First-principles data

We ran PBEsol on wurtzite aluminium nitride (space group #186) and found that its volume per atom is 10.5 Å³ per atom. Experiment gives it a volume of 10.43 Å³/atom (diffraction).

We ran PET-OMat-S (machine-learned potential) on ordered Ta$_{0.8}$Nb$_{0.2}$C (space group #166) and found that its ΔH$_f$ is -0.62 eV/atom.

When AlAsGaSb (space group #156) ((0001) plane strained biaxially by -1%) is calculated with PET-MAD-S 1.6 (machine-learned potential) (remark: without LO-TO splitting), the top zone-centre optical mode is 360 1/cm.

We ran PBE+U on NiO$_8$RbRe$_2$ (space group #147) and found that its volume per atom is 18.0 Å³ per atom.

When niobium stannide (space group #221) (-1.5% (111) biaxial strain, out-of-plane dimension fixed) is calculated with PBEsol, the density of states within about 0.2 eV of the Fermi energy is 0.992 states/eV per atom.

We ran PBE+D3(BJ) on Al$_3$As$_3$GaSb (space group #46) and found that its m$_e$* is 0.14 m_0.

We ran PBE on As$_4$In$_6$PSb (space group #156) ([0001] axis strained uniaxially by +1.2%) and found that its calculated bandgap energy is 0.00 eV.

When Cu$_3$Ni$_3$Sn$_2$ (space group #38) is calculated with PBE, the volume per atom is 13.7 Å³ per atom.

When a sheet of molybdenum(IV) sulfide (biaxial strain ε$_∥$ = +1.2%) is calculated with PBE, the m$_e$* is 0.42 m_0.

We ran LDA on BaCaHf$_2$O$_6$ (space group #99) (P4mm site ordering, fraction of unlike pairs = 67%) and found that its mass per unit volume is 7.629 g/cm3, its average nearest-neighbor distance ⟨d$_{NN}$⟩ is 2.132 angstrom, its cell length a is 5.760 angstrom and its lattice parameter c is 4.135 angstrom.

When ReSeTe (space group #164) is calculated with PBE+D3(BJ), the ΔH$_f$ is 0.07 eV/atom.

We ran PBEsol on TiVSi4 (space group Amm2) (+1.2% biaxial strain in the (010) plane) and found that its volume per atom is 13.5 Å³ per atom.